Simulation summary

- LaIrO3 (Pnma): r2SCAN, quasi-harmonic to first order mean linear thermal expansion at 300 K by r2SCAN 6.4 10⁻⁶/K, mean linear thermal expansion from 300 to 1000 K by r2SCAN 7.5 10⁻⁶/K, mean Grüneisen parameter at 300 K by r2SCAN 1.43, thermal pressure coefficient at 300 K by r2SCAN 3.74 MPa/K
- Zn2As2O7 (C2/c): r2SCAN, quasi-harmonic to first order mean linear thermal expansion at 300 K by r2SCAN 5.7 10⁻⁶/K, mean linear thermal expansion from 300 to 1000 K by r2SCAN 7.1 10⁻⁶/K, mean Grüneisen parameter at 300 K by r2SCAN 0.56, thermal pressure coefficient at 300 K by r2SCAN 1.40 MPa/K
- MnO2 (Pbca): r2SCAN, quasi-harmonic to first order mean linear thermal expansion at 300 K by r2SCAN 4.8 10⁻⁶/K, mean linear thermal expansion from 300 to 1000 K by r2SCAN 6.4 10⁻⁶/K, mean Grüneisen parameter at 300 K by r2SCAN 1.00, thermal pressure coefficient at 300 K by r2SCAN 3.01 MPa/K; vs experiment: MnO2 (P42/mnm): linear thermal expansion coefficient 8.53 10⁻⁶/K (powder, 298 to 673 K, high-temperature in situ X-ray diffraction in air)
- SrLa2W2ReN9 (P3c1): r2SCAN, quasi-harmonic to first order mean linear thermal expansion at 300 K by r2SCAN 6.7 10⁻⁶/K, mean linear thermal expansion from 300 to 1000 K by r2SCAN 7.3 10⁻⁶/K, mean Grüneisen parameter at 300 K by r2SCAN 1.29, thermal pressure coefficient at 300 K by r2SCAN 3.14 MPa/K
- Ta6Au3N2 (C2/m): r2SCAN, quasi-harmonic to first order mean linear thermal expansion at 300 K by r2SCAN 8.6 10⁻⁶/K, mean linear thermal expansion from 300 to 1000 K by r2SCAN 9.2 10⁻⁶/K, mean Grüneisen parameter at 300 K by r2SCAN 2.30, thermal pressure coefficient at 300 K by r2SCAN 5.58 MPa/K
- AgTa4S8 (P63/mmc): r2SCAN, quasi-harmonic to first order mean linear thermal expansion at 300 K by r2SCAN 16.1 10⁻⁶/K, mean Grüneisen parameter at 300 K by r2SCAN 1.11, thermal pressure coefficient at 300 K by r2SCAN 2.06 MPa/K, thermal expansion along a at 300 K by r2SCAN 5.9 10⁻⁶/K, thermal expansion along b at 300 K by r2SCAN 5.9 10⁻⁶/K, thermal expansion along c at 300 K by r2SCAN 36.5 10⁻⁶/K